Calculated properties

Al8PAs7 [Pm], fixed Ga8PAs7 cell by hybrid DFT (HSE06) -> computed band gap 2.11 eV
YAlN2 [P4/mmm] by hybrid DFT (HSE06) -> computed band gap 1.54 eV
FeCo3 [Cmmm], under biaxial strain of +2.4% in the (001) plane, other dimensions fixed by DFT-PBEsol -> computed band gap 0.00 eV
Fe4PtPdNi2 [Pmm2] by DFT (r2SCAN) -> computed band gap 0.00 eV
α-anhydrous magnesium chloride, under biaxial strain of +2.4% in the (0001) plane, other dimensions fixed by GW (G0W0@PBE) -> computed band gap 7.86 eV [observed: unstrained MgCl2 (R-3m): band gap = 9.2 eV]
cubic potassium metaniobate by hybrid DFT (HSE06) -> computed band gap 2.75 eV
wurtzite AlN [P63mc], +0.8% biaxial strain in the (10-10) plane by revPBE -> computed band gap 4.15 eV [observed: unstrained AlN (P63mc): band gap = 6.28 eV]
IrNi3GeSi3 [Pm], +1.5% (001) biaxial strain by DFT-PBEsol -> computed band gap 0.00 eV
GaAl4P5 [R3m] by r²SCAN+D3(BJ) -> computed band gap 1.82 eV
SrTi2HfO6 [P4/mmm] by hybrid DFT (HSE06) -> computed band gap 0.00 eV
Ba2ZrTiO6 [Amm2] by WC -> computed band gap 2.72 eV [observed: Ba2ZrTiO6 (alloy, Pm-3m): band gap = 3.3 eV (diffuse reflectance)]
Y2GeSiO7 [Cm], uniaxial strain ε = -0.5% along [001] by HSE06@PBE -> computed band gap 6.16 eV
Hf2AlN3 [Immm], external pressure of 12 GPa by DFT (LDA) -> computed band gap 0.00 eV
PdNiSi2 [Pmm2], uniaxial strain ε = -2.25% along [001] by DFT (r2SCAN) -> computed band gap 0.00 eV
Zn3SeTe2 [C222] by r²SCANh -> computed band gap 2.25 eV
K2NaGaP2 [Ibam], [010] axis strained by +3%, remaining dimensions unchanged by HSE06@PBE -> computed band gap 1.83 eV
TiS2 (titanium disulphide) [P-3m1], +0.5% (0001) biaxial strain by DFT (LDA) -> computed band gap 0.00 eV [observed: unstrained TiS2 (P-3m1): band gap = 0.2 eV (approximate, degenerate semiconductor)]
Y2ScGaN4 [R-3m] by hybrid DFT (HSE06) -> computed band gap 1.58 eV
MgCdZn2O4 [Pm] by AM05 -> computed band gap 0.72 eV
Sb2S3 (diantimony trisulfide), nanosheet, in-plane strain: +1%, biaxial by DFT (LDA) -> computed band gap 0.51 eV
WN2 (tungsten dinitride) [P-6m2], [1-100] axis strained by +2%, remaining dimensions unchanged by DFT (r2SCAN) -> computed band gap 1.25 eV
Ga4AlAs5 [I-4m2], on the lattice of Ga4AlP5 by DFT-PBE -> computed band gap 1.26 eV [observed: Al0.2Ga0.8As (alloy, F-43m): band gap = 1.76 eV (film, low temperature, -400 mV bias, photocurrent onset)]
NaCl-type stannous selenide, uniaxial strain ε = -1.5% along [001] by hybrid DFT (HSE06) -> computed band gap 0.21 eV [observed: unstrained SnSe (Pnma): band gap = 0.88 eV (polycrystal, 95% dense, UV-Vis-NIR reflectance)]
TiGeO4 [Cmmm], -2% biaxial strain in the (100) plane by GW (G0W0@PBEsol) -> computed band gap 3.00 eV